How well do first-principles methods describe ZrP2O6H2 (P-3m1)?

### Lattice constant a
| source | value | notes |
|---|---|---|
| experiment | 5.418 Å | diffraction |
| PBE+D3(BJ) | 5.486 Å | calculated |
| r2SCAN+D3(BJ) | 5.459 Å | calculated |
| HSE06+D3 | 5.443 Å | calculated |

### Volume
| source | value | notes |
|---|---|---|
| experiment | 12.89 Å³/atom | diffraction |
| r2SCAN+D3(BJ) | 12.33 Å³/atom | calculated |
| rev-vdW-DF2 | 12.66 Å³/atom | calculated |
| r2SCAN+rVV10 | 12.33 Å³/atom | calculated |
| vdW-DF3-opt2 | 12.62 Å³/atom | calculated |
| DFT (r2SCAN) | 13.12 Å³/atom | calculated |
| SevenNet-0+D3(BJ) (machine-learned potential) | 12.79 Å³/atom | calculated |
| HSE06+D3 | 12.87 Å³/atom | calculated |
| PET-MAD-S 1.6+D3(BJ) (machine-learned potential) | 12.79 Å³/atom | calculated |
| HSE06+D3(BJ) | 12.29 Å³/atom | calculated |
| DFT (LDA) | 11.99 Å³/atom | calculated |
| PET-OMat-S+D3(BJ) (machine-learned potential) | 12.6 Å³/atom | calculated |
| rVV10 | 12.8 Å³/atom | calculated |
| MACE-MPA-0+D3(BJ) (machine-learned potential) | 12.6 Å³/atom | calculated |
| r2SCAN+D4 | 12.55 Å³/atom | calculated |

### Lattice constant c
| source | value | notes |
|---|---|---|
| experiment | 5.579 Å | diffraction |
| PBE+D3(BJ) | 5.353 Å | calculated |
| r2SCAN+D3(BJ) | 5.254 Å | calculated |